- Y$_{3}$BS$_{2}$ (space group Fddd): r2SCAN meta-GGA C44 52.2 GPa, C55 84.1 GPa, C66 53.9 GPa
- PbHfBr$_{6}$ (space group C2/m): r2SCAN meta-GGA r2SCAN band gap without spin-orbit coupling 3.19 eV
- CaY3Mg8 (space group P3m1): r2SCAN meta-GGA formation energy -0.11 eV/atom
- MgAg4Al2 (space group I4/mmm): r2SCAN meta-GGA V/N 18.0 Å^3/atom
- Sr5Pd2Zn5 (space group C2/m): r2SCAN meta-GGA density of states at the Fermi level 0.56 per eV per atom
- Rb2Sn3Cl8 (space group C2/m): r²SCAN+rVV10 energy above the convex hull 82 meV per atom, cohesive energy E$_{c}$ 3.24 eV/atom, ρ$_{calc}$ 3.17 g/cc, ΔE$_{f}$ with SOC -1.502 eV/atom
- Y$_{2}$Cu$_{2}$O$_{5}$ (space group C2/m): HSE06 hybrid DFT maximum magnitude of the atomic-sphere moment μ(Cu) 0.66 μB
- YGa6Al5 (space group Cmmm): r2SCAN meta-GGA unscreened intraband plasma energy 7.19 eV, lowest unscreened intraband plasma energy over electric-field directions 6.82 eV, lowest plasmon energy ħω_pl 14.44 eV, plasmonic quality factor −ε$_{1}$/ε$_{2}$ at 633 nm 1.1, solar absorptance α$_{s}$ (opaque) 16 %, light transmittance τ$_{v}$ of a 10 nm layer 8 %
- Ta2NiB2 (space group P4/mbm): r2SCAN meta-GGA ρλ along the worst axis 15.7 ×10⁻¹⁶ Ω m²
- SrY$_{2}$O$_{4}$ (space group Fd$\bar{3}$m): r2SCAN meta-GGA K/G 2.83, longitudinal acoustic velocity 6.05 km/s, transverse sound velocity 2.96 km/s, average speed of sound 3.33 km/s, Debye temperature θ$_{D}$ 388 K, κ$_{min}$ 1.0 W/(m·K) [measured: SrY2O4 (Pnma): longitudinal speed of sound 6.175 km/s (polycrystal, 99% dense, ultrasonic pulse-echo), transverse speed of sound 3.479 km/s (polycrystal, 99% dense, ultrasonic pulse-echo), Debye temperature 471 K (polycrystal, 99% dense, from elastic constants, from ultrasonic speeds of sound)]
- CaSnCl$_{6}$ (space group C2/m): r²SCAN+rVV10 hole mass 17° off [10$\bar{1}$] 2.7 m_0, hole mass 16° off [101] 6.2 m_0, hole effective mass along the b axis 11 m_0
- EuZn$_{2}$Sb$_{2}$ (space group P$\bar{3}$m1): r²SCAN+rVV10 CIELAB lightness L* 72, colour parameter a* 0.00, CIE b* -2, C* (CIELAB color) 2
- YHfZn$_{17}$ (space group R3m): r2SCAN meta-GGA density of states at the Fermi level 0.18 per eV per atom
- Ta2NiRh (space group P4mm): r2SCAN meta-GGA B$_{0}$ 234 GPa
- Mg$_{8}$Cu$_{2}$In (space group C2/m): r2SCAN meta-GGA real part ε$_{1}$ of the complex permittivity for 633 nm light -27, ε″(633 nm) 15
- La$_{2}$MoO$_{5}$ (space group I4/m): r²SCAN+U electron occupation of the 5d subshell per lanthanum atom 1.1, centroid of the occupied La 5d PDOS (E$_{VBM}$ = 0) -3.56 eV, electron occupation of the 4f subshell per lanthanum atom 0.2, centroid of the occupied La 4f PDOS (E$_{VBM}$ = 0) -2.47 eV, electron occupation of the 4d subshell per molybdenum atom 3.9, centroid of the occupied Mo 4d PDOS (E$_{VBM}$ = 0) -4.13 eV
- minyulite (KAl$_{2}$(PO$_{4}$)$_{2}$F·4H$_{2}$O): r²SCAN+rVV10 shifted to the HSE06 gap direct optical absorption onset E$_{onset}$ at 1 μm⁻¹ 8.36 eV, theoretical absorption edge offset above E$_{g}$ 1.31 eV, direct optical absorption onset E$_{onset}$ at 10 μm⁻¹ 9.00 eV, coefficient of direct absorption for 589 nm light 0.00 per μm, ideal PCE at 0.5 μm absorber thickness (direct transitions only) 0.0 %
- MgIn$_{11}$ (space group P4/mmm): r2SCAN meta-GGA reflectivity (450 nm) 91 %, reflectivity (550 nm) 91 %, reflectivity (633 nm) 90 %, reflectivity (650 nm) 90 %
- Ti$_{2}$SiN (space group P6$_{3}$/mmc): r2SCAN meta-GGA EFG tensor eigenvalue V$_{zz}$ for Ti 0.39 ×10²¹ V/m², η$_{Q}$(Ti) 0.00, magnitude of C$_{Q}$(Ti) 2.36 MHz, highest Ti NQR frequency 0.505 MHz, EFG tensor eigenvalue V$_{zz}$ for Si -7.87 ×10²¹ V/m², η$_{Q}$(Si) 0.00
- C9H8MnO8 (space group P-1): r²SCAN + SOC MAE per unit volume 0.0098 MJ/m³, magnetocrystalline anisotropy energy 0.014 meV per magnetic atom
- Ni$_{9}$AlGe$_{2}$ (space group P4/mmm): r2SCAN meta-GGA plasma energy 2.04 eV, √⟨v_F²⟩ 1.70 ×10⁵ m/s, λ × ρ$_{0}$ 25.4 ×10⁻¹⁶ Ω m², minimum unscreened plasma frequency 1.71 eV, maximum plasma energy ħω_p 2.19 eV, figure of merit ρλ along the optimal transport axis 22.1 ×10⁻¹⁶ Ω m²
- Cs$_{2}$RbRuO$_{4}$ (space group C2): r2SCAN meta-GGA V/N 23.0 Å^3/atom
- Tl$_{6}$PoO$_{6}$ (space group R$\bar{3}$): r2SCAN meta-GGA energy above the convex hull 34 meV per atom, cohesive energy E$_{c}$ 3.21 eV/atom, ρ$_{calc}$ 9.70 g/cc, ΔE$_{f}$ with SOC -0.650 eV/atom
- Lu$_{2}$Te$_{3}$ (space group Fddd): r²SCAN+rVV10 density of states effective mass for electrons 0.79 m_0, conduction band effective density of states N$_{c}$ at room temperature 1.8e+19 cm⁻³, energy of the next conduction band above the lowest one 0.00 eV, hole effective mass 0.43 m_0, m$_{dh}$* 0.82 m_0, effective density of states for holes at room temperature 1.8e+19 cm⁻³